Simulation summary

With PBEsol, we obtain for a (100) slab of tetragonal SrCuSeF [No. 129] (slab thickness = 6.0 Å) a theoretical energy band gap of 0.84 eV. When SrCuSeF (P4/nmm) is measured, the band gap is 2.8 eV (film, UV-vis-NIR optical transmission).
Calculations on a (112̄0) slab of hexagonal TaCu₂ [No. 191] (slab thickness = 6.3 Å) with HSE06 yield a theoretical energy band gap of 0.00 eV.
Calculations on the (100) surface of Ti3CN2 [P4/nmm] (9.0 Å film) with HSE06 yield a theoretical energy band gap of 0.00 eV.
With HSE06, we obtain for orthorhombic SrCu₃O₄ [No. 65] (remark: doubtful) a theoretical energy band gap of 2.65 eV.